Calculated properties

* B3P2Bi (P3m1): hybrid DFT (HSE06) density of states N(E) averaged over approximately EF ± 0.4 eV 0.055 states/eV per atom
* ordered AgAl0.5Ga0.5O2 (P-6m2, no. 187), SL with (m, n) = (2, 2): PET-OMAD-S+D3(BJ) (machine-learned potential) Voigt–Reuss–Hill shear modulus 52.87 GPa, Hill-averaged Young's modulus 143.4 GPa, Hill-averaged Poisson ratio 0.356
* MoAu6Al (P4/mmm, no. 123): PET-OMat-S (machine-learned potential) (remark: not the ground state) B0 126 GPa
* Cu3Ni (Pmm2): DFT (PBEsol) electron-phonon resistivity at 300 K 3.7 μΩ-cm; vs measured: Cu0.75Ni0.25 (alloy, Fm-3m): resistivity = 30.6 μΩ cm (polycrystal, 293 K, annealed, nominal composition)
* FeF4 (Cmmm, no. 65), uniaxial [100] strain of +0.75%: r²SCAN+rVV10 (remark: not the ground state) net spin moment 0.00 μB per atom
* CaLaRhPd (C2, no. 5): hybrid DFT (HSE06) V/N 23.6 Å^3/atom
* Ti4CuGaN2 (P-6m2, no. 187): r²SCAN+D3(BJ)-ATM+SOC calculated band gap Eg 0.00 eV
* Sn2HfSiO6 (R3, no. 146), under biaxial strain of -1% in the (0001) plane: GW (G0W0@HSE06) calculated smallest direct gap 5.051 eV
* NbIr2 (Cmcm): DFT (r2SCAN) electron-phonon coupling parameter 0.584, electron mean free path at room temperature 3.804 nm
* RuCu5 (R32, no. 155): DFT (PBEsol) electron-phonon resistivity at 300 K 21.5 μΩ-cm
* TaTiWMo (F-43m, no. 216): DFT (PBEsol) B0 224 GPa
* Ag2PbI4 (C2/m): DFT (PBEsol) conduction-band effective mass 0.33 m_0
* Sr4TiSnO8 (C2/m, no. 12): LDA+U static εr 23.2
* KGaSi (P63/mmc): rSCAN conduction-band effective mass 0.32 m_0
* ordered Mg0.75Cd0.25Te (P-43m, no. 215): optB88-vdW calculated smallest direct gap 1.860 eV; vs measured: Mg0.75Cd0.25Te (alloy, F-43m): band gap = 2.8 eV (film)
* V6Mo3AlZn2 (Immm, no. 71): DFT (PBEsol) ρ_calc 7.579 g/cm^3, mean nearest-neighbor separation 2.600 Å, lattice constant a 4.265 Å, cell length b 6.038 Å, cell length c 12.78 Å, average distance d_avg from Al to the 8 nearest atoms 2.631 Å
* CsSr2O6I (R-3, no. 148): DFT (PBEsol) B0 55 GPa
* ordered NdNiGe0.5Si0.5 (P-6m2, no. 187): HISS density of states N(E) averaged over approximately EF ± 0.2 eV 0.465 states/eV per atom, spin polarization near the Fermi level -53.62 %, highest spin moment of any atom 3.064 μ_B
* FeB-type TiSi (Pnma, no. 62): PBEsol+DMFT largest screened d-shell local moment in the paramagnetic phase 0.000 μ_B, instantaneous d-shell moment (maximum over sites) 1.638 μ_B, mass enhancement factor 1.138
* KLiO (F-43m): DFT (PBEsol) formation energy per atom -1.10 eV per atom
* β-Cu2HgI4 (I-42m), -1.5% uniaxial strain along [001]: hybrid DFT (HSE06) calculated smallest direct gap 1.950 eV, energy relative to the unstrained structure 0.372 meV atom⁻¹, stress along the uniaxial loading direction (positive for tension) -0.244 GPa; vs measured: Cu2HgI4 (I-42m): band gap = 1.96 eV (film, optical measurement)
* AgHg2InS4 (I-42m, no. 121): DFT (PBEsol) formation energy per atom -0.32 eV per atom
* LuAlNb2O8 (Cm, no. 8), constrained to the LuGaNb2O8 lattice: DFT (PBEsol) (remark: without LO-TO splitting) ω_max(Γ) 878 cm-1
* NiC2N2SeS (Cm, no. 8), uniaxial [010] strain of +3%: r²SCAN+rVV10 V/N 16.7 Å^3/atom
* MgCN2 (R-3m, no. 166), under biaxial strain of -1% in the (0001) plane: DFT (r2SCAN) (remark: without LO-TO splitting) ω_max(Γ) 2151 cm-1
* InSbSe3 (Cmc21, no. 36): mTASK hole effective mass (harmonic mean over directions) 0.495 m_0
* ZrNbGa2Sb2 (P4mm, no. 99): r²SCAN+SOC density of states N(E) averaged over approximately EF ± 0.2 eV 0.572 states/eV per atom
* NaCaCdInBr6 (R3, no. 146): DFT (PBEsol) V/N 31.1 Å^3/atom
* Sr4CdCuP2As2 (Pm): WC density of states N(E) averaged over approximately EF ± 0.2 eV 0.400 states/eV per atom
* Li2Ba2PAs (P-6m2): MACE-MPA-0 (machine-learned potential) frequency of the lowest Γ-point optical mode (negative values denote imaginary frequencies) 62.44 cm-1
* A-type Y2O3 (P-3m1), +1.5% uniaxial strain along [1-100]: PET-MAD-S 1.6 (machine-learned potential) V/N 13.6 Å^3/atom; vs measured: unstrained Y2O3 (Ia-3): volume = 14.91 Å³/atom (diffraction)
* MgRuGa (Pmmm, no. 47), ε_biax = +2.4% in the (100) plane, all other strains zero: HISS density of states N(E) averaged over approximately EF ± 0.2 eV 0.319 states/eV per atom, mean Fermi velocity ⟨vF⟩ 7.409 10⁵ m/s, energy relative to the unstrained structure 14.91 meV atom⁻¹, average in-plane stress (tensile positive) 5.270 GPa